First-principles data

Crystal	Space group	Functional	Remark	Formation energy [eV/atom]	expt.
La2PtAl6Si4	No. 166	DFT-HSE06	doubtful: it includes the strain energy of another functional's geometry	-0.6	-
LaRu	No. 194	DFT (LDA)	doubtful: it includes the strain energy of another functional's geometry	-0.1	-
Sc5Al3	No. 123	DFT (LDA)	doubtful: it includes the strain energy of another functional's geometry	-0.4	-
SrPdIn	P-62m	DFT (LDA)	doubtful: it includes the strain energy of another functional's geometry	-0.6	-
Sr2PtAuAl12	No. 139	r²SCAN-L	-	-0.4	-
ZrGe3O8	No. 3	DFT-r2SCAN	-	-2.2	-
Co4Cu	No. 187	DFT-r2SCAN	-	0.1	-
SrScAs	P4/nmm	MS-B86bl	doubtful: it includes the strain energy of another functional's geometry	-0.9	-
CaPdZnGa	No. 160	mBEEF	doubtful: it includes the strain energy of another functional's geometry	-0.6	-
Li9Mg2CoO3	No. 164	DFT-r2SCAN	-	-0.7	-
LiCa2Y3S6	C2/m	DFT-PBEsol	-	-2.1	-
Mg4Au3Cu	No. 166	BEEF-vdW	doubtful: it includes the strain energy of another functional's geometry	-0.5	-
Ti2Ta2Pt4Al3Cu5	Fmm2	SCAN+rVV10	doubtful: it includes the strain energy of another functional's geometry	-0.5	-
Mg2La8Ag4ZnCu	No. 10	DFT-PBEsol	-	-0.2	-
Sc2GeS	R-3m	PET-OMat-S (machine-learned potential)	-	-1.3	-
NbMoSi	No. 62	vdW-DF-cx	doubtful: it includes the strain energy of another functional's geometry	-0.5	-
Cu2MoSe4	No. 111	DFT (LDA)	doubtful: it includes the strain energy of another functional's geometry	-0.3	-
Ti5CrRh4	P4/mmm	DFT-r2SCAN	-	-0.7	-
Ti3SiC	No. 62	PET-OMAD-S (machine-learned potential)	-	-0.9	-
fluorite-type PtAl2	No. 225	DFT (LDA)	doubtful: it includes the strain energy of another functional's geometry	-0.9	formation enthalpy -252 kJ/mol, or -0.8706 eV/atom (quoted from the de Boer and Pretorius compilations)
PuOsB4	No. 65	DFT-r2SCAN	not the ground state	-0.6	-
NaLiTaNbTe4	No. 12	DFT-r2SCAN	-	-0.7	-
Co5NiIn2	I4/mmm	DFT-HSE06	doubtful: it includes the strain energy of another functional's geometry	0.0	-
Y5PtS4	No. 139	SevenNet-l3i5 (machine-learned potential)	-	-1.8	-